Simulation summary

When Y2CoMnCSi2 (Cm) is calculated with PBEsol, the volume per atom is 15.1 Å^3/atom.

When MnZn2 (P4/mmm) is calculated with LDA (remark: not the ground state), the volume per atom is 14.9 Å^3/atom.

When SrAu2Ga2 (P4/nmm) is calculated with PBEsol, the volume per atom is 20.9 Å^3/atom.

When Li2CaMgI6 (R3) is calculated with r2SCAN, the volume per atom is 34.0 Å^3/atom.

When TaPt2Al2Ge (I4/mmm) is calculated with PBEsol, the volume per atom is 15.1 Å^3/atom.

When Cd2ZnS3 (I4/mmm) is calculated with PBEsol, the volume per atom is 18.6 Å^3/atom.

Measurements on CoPt3 (Pm-3m) find a volume of 14.06 Å³/atom (diffraction). When CoPt3 (Pm-3m) is calculated with PBEsol, the volume per atom is 14.0 Å^3/atom.

We ran PBEsol on Ru3NiAl4 (Cmmm) (-0.8% axial strain in the [001] direction) and found that its volume per atom is 12.8 Å^3/atom.

When CsLiO2 (C2/c) is calculated with PBEsol, the volume per atom is 19.3 Å^3/atom.

We ran CHGNet 0.3.0 (machine-learned potential) on AlO (Imm2) (remark: doubtful: it relaxed to a cell whose proportions differ from the given one's by over 8%) and found that its volume per atom is 15.0 Å^3/atom.

Measurements on MnGeO3 (Pbca) find a volume of 12.07 Å³/atom (diffraction). We ran r2SCAN on MnGeO3 (R32) (remark: not the ground state) and found that its volume per atom is 10.3 Å^3/atom.

In the lab, C12H8AgN5O3 (C2) at ambient pressure shows a volume of 11.46 Å³/atom (293 K, diffraction). We ran rVV10 on C12H8AgN5O3 (C2) (at 4.5 GPa) and found that its volume per atom is 9.1 Å^3/atom.